First-principles data

Within PBE+D3(BJ), a 2D sheet of W2MoS6 in Cm (1-layer) is found to have an average nearest-neighbor distance of 2.406 Å, a z_max − z_min of the atomic positions of 3.152 Å, a unit-cell edge length a of 3.156 Å and a b-axis lattice constant of 16.40 Å. NiAl3(11-20) in R-3m (8.4 Å thick) was studied in PBEsol, where its surface formation energy equals 1.42 J/m². LaScTa2O8 in Cm was studied in PBEsol, where its unit-cell edge length a equals 14.96 Å, its b-axis lattice constant equals 3.892 Å, its cell length c equals 5.487 Å, its density equals 7.019 g/cm^3, its average nearest-neighbor distance equals 1.981 Å and its angle between the a and c axes of the conventional cell equals 93.92 degrees. Within PBE+D3(BJ), ordered Cd0.25Zn0.75O(11-20) in P3m1 (6.6 Å thick) is found to have a theoretical energy gap of 1.18 eV. In the lab, Cd0.25Zn0.75O (alloy, P63mc) shows a band gap of 2.46 eV (film, near-band-edge luminescence). A 2D sheet of MoReS4 in Pm (2 ML) was studied in PBE+D3(BJ), where its work function equals 4.41 eV. Within PBE, SnPbSi6C4Ge4 in Pm is found to have an average distance from Sn to the nearest atom of 2.323 Å and an average distance from Pb to the nearest atom of 2.394 Å. Within PBE+D2, δ-Al3Ni2(0001) in P-3m1 (19.6 Å thick) is found to have a DOS within ~0.2 eV of EF of 0.263 states/eV per atom. A 2D sheet of β-GaS in P63/mmc (3 ML) was studied in LDA, where its electron affinity χ equals 4.32 eV. The (11-20) surface of VN in P63mc (5.9 Å film) was studied in PET-OMat-S (machine-learned potential), where its surface formation energy equals 1.32 J/m². A neutral N interstitial (N_i) in wurtzite GaN in P63mc (supercell of 36 atoms) was studied in PBEsol, where its maximum host-atom displacement equals 0.760 Å. A neutral C vacancy in Ti2HfCN2 in P-3m1 (24-atom cell, from the pure elements) was studied in PET-OMat-S (machine-learned potential), where its defect formation enthalpy ΔHf equals 1.40 eV. Within PBEsol+D3, a 2D sheet of ordered AlSe0.5S0.5 in P-3m1 (2 ML) is found to have an electron affinity χ of 4.26 eV. Neutral Te on the Se site (Te_Se) (next to 1 Hf and 2 Pt) in a sheet of HfPtSe2Te2 (supercell of 36 atoms) was studied in PBE (remark: doubtful), where its work function equals 4.31 eV. Within PBE, TiSnO4(100) in I-4m2 (5.8 Å thick) (remark: doubtful: it includes the strain energy of another functional's geometry) is found to have a surface formation energy of 0.61 J/m². Within PBE+D3, the (001) surface of Au in Fm-3m (4.1 Å film) is found to have a theoretical energy gap of 0.00 eV. In the lab, bulk Au (Fm-3m) shows a band gap of 0 eV (a metal, no gap). L21 Co2CrSi was studied in AM05 (remark: doubtful: the average over energy may be far from the value at the Fermi level itself, and can even change the other way), where its spin polarization near the Fermi level equals 65.99 %. Within PBE, a substitutional vanadium impurity at the Ti site (site 1 of 3) in SrPb2Ti3O9 in P4mm (dopant: V, 16.7%) (remark: doubtful: the moment doesn't fit the electron count, so bands are partly filled on this k-mesh) is found to have a theoretical largest spacing between adjacent energy levels near the Fermi level of 0.974 eV and a theoretical occupied-unoccupied gap of 0.000 eV. The (110) surface of AgCd in Pm-3m (11.7 Å film) was studied in r2SCAN, where its average nearest-neighbor distance equals 2.890 Å, its film thickness measured between the outermost atomic centers equals 9.758 Å and its min. internuclear distance equals 2.875 Å. Within PBEsol, a substitutional P impurity at the C site (P_C) (site 6 of 6) in TiSiC2 in P3m1 (substituted fraction x = 1/24) (remark: doubtful: the moment doesn't fit the electron count, so bands are partly filled on this k-mesh) is found to have a net spin magnetization integrated over the cell of 0.875 Bohr magnetons and a highest spin magnetic moment among all atomic sites of 0.080 Bohr magnetons. A neutral K vacancy (12-fold site) in K3NbO8 in I-42m (24-atom cell, from the pure elements) was studied in AM05 (remark: doubtful: it includes the strain energy of another functional's geometry), where its defect formation enthalpy ΔHf equals 3.96 eV. FeCo8Se8 in Fm-3m was studied in r2SCAN, where its theoretical energy gap equals 0.00 eV. Within HSE06, a substitutional As impurity at the Ge site (As_Ge) in Ti2Pt2GeSi in P-4m2 (substituted fraction x = 1/4) is found to have a theoretical largest spacing between adjacent energy levels near the Fermi level of 1.487 eV and a theoretical occupied-unoccupied gap of 0.000 eV. Within PBEsol, LiAlTe2 in I-42d is found to have a static k value of 8.4. Within HSE06, ordered HgS0.5Se0.5(010) in Cm (10.6 Å thick) is found to have an E_vac − E_VBM of 5.99 eV.